* fluorite-type purple plague, uniaxial strain ε = -1% along [110]: GGA-PBEsol cell volume per atom 18 A^3/atom [experimental value: unstrained AuAl2 (Fm-3m): volume 18.00 Å³/atom (diffraction)]
* C₆Br₆ in P2₁/c, #14, (100) plane strained biaxially by +1.5%: r2SCAN+D3(BJ) cell volume per atom 21 A^3/atom
* Ca₂WInO₆ in Fm3̄m, #225: r²SCAN cell volume per atom 13 A^3/atom
* CaFeNiSi₂ in C2, #5: r²SCAN cell volume per atom 15 A^3/atom
* wurtzite GaAs in P63mc, -3% biaxial strain in the (11-20) plane: HSE cell volume per atom 22 A^3/atom [experimental value: unstrained GaAs (F-43m): volume 22.59 Å³/atom (diffraction)]
* MgCd₂Zn₃Te₆ in Pmm2, #25: HSE cell volume per atom 32 A^3/atom
* RhCo7 in P-6m2: PET-OMat-S (machine-learned potential) cell volume per atom 11 A^3/atom
* Ta₂NbW₅ in Fmm2, #42: r²SCAN cell volume per atom 17 A^3/atom
* ordered Sn₀.₃₇₅Ge₀.₃₁₂₅Si₀.₃₁₂₅ in P3m1, #156, (0001) plane strained biaxially by -1%: GFN1-xTB (tight binding) cell volume per atom 26 A^3/atom
* Ni7AuIn4 in P-6m2: vdW-DF3-opt1 cell volume per atom 14 A^3/atom
* Sr₃ZnBi₂O₉ in P3̄m1, #164: HSE cell volume per atom 14 A^3/atom
* Mo in Im-3m, -2.25% biaxial strain in the (111) plane: AM05 cell volume per atom 15 A^3/atom [experimental value: unstrained Mo (Im-3m): volume 15.58 Å³/atom (diffraction)]
* Ge3SSe2Te3 in P3m1: rev-vdW-DF2 cell volume per atom 25 A^3/atom
* CoAgInBi in Pmn2₁, #31, uniaxial strain ε = -0.75% along [100]: DFT-LDA cell volume per atom 19 A^3/atom
* Sn₄H₈N₂S₂ in C2/c, #15: r2SCAN+rVV10 cell volume per atom 16 A^3/atom
* Sc₃AlTe₆ in R3̄, #148: SG4 cell volume per atom 27 A^3/atom
* Hf₃NiRh₂ in P4/mmm, #123: MACE-MPA-0 (machine-learned potential) cell volume per atom 17 A^3/atom
* CoGe₄ in P3₁21, #152: r2SCAN+rVV10 cell volume per atom 16 A^3/atom
* ruthenium tetroxide (RuO₄) in C2/c, #15, (001) plane strained biaxially by +1%: r2SCAN+D3(BJ) cell volume per atom 15 A^3/atom
* CsKSe in P4/nmm, #129: rMS-RPBEl cell volume per atom 44 A^3/atom
* Sc₄AgGa₂In in R3̄m, #166, under 12 GPa pressure: GGA-PBEsol cell volume per atom 17 A^3/atom
* indium oxide (In₂O₃) in Cmc2₁, #36: MACE-MPA-0 (machine-learned potential) cell volume per atom 20 A^3/atom [experimental value: In2O3 (R-3c): volume 12.61 Å³/atom (diffraction)]
* SiO2 in P6322, -2.4% uniaxial strain along [0001]: HSE cell volume per atom 16 A^3/atom [experimental value: unstrained SiO2 (P3221): volume 12.55 Å³/atom (diffraction)]
* Pb₄SSeTe₂ in P2/m, #10: PET-OMat-S (machine-learned potential) cell volume per atom 32 A^3/atom